Experiment gives C4H10O (P1) a volume of 7.99 Å³/atom (110 K, diffraction). We ran HSE06+D3(BJ) on C₄H₁₀O (P1) and found that its cell volume per atom is 7.8 Å3/atom.
We ran PBEsol on Ag5 Ge1 (Amm2) and found that its cell volume per atom is 16.8 Å3/atom.
We ran HSE06 on La2 P3 Pd4 (I4̄m2) and found that its cell volume per atom is 18.7 Å3/atom.
Experimentally, Ag (Fm-3m) has a volume of 16.87 Å³/atom (diffraction). When elemental silver (Pm3̄n) is calculated with PBEsol, the cell volume per atom is 17.2 Å3/atom.